2H-ScCuO2 (space group P63/mmc) (+2.4% biaxial strain in the (10-10) plane) was studied in B3LYP, where its computed smallest direct gap equals 4.108 eV. Measurements on unstrained ScCuO2 (3-layer polytype, R-3m) find an optical gap of 3.88 eV (powder, UV-vis absorption spectra).

Within LDA, SnSi3C4 (space group Amm2) (+1.6% uniaxial strain along [100], other dimensions held) is found to have a computed smallest direct gap of 1.367 eV.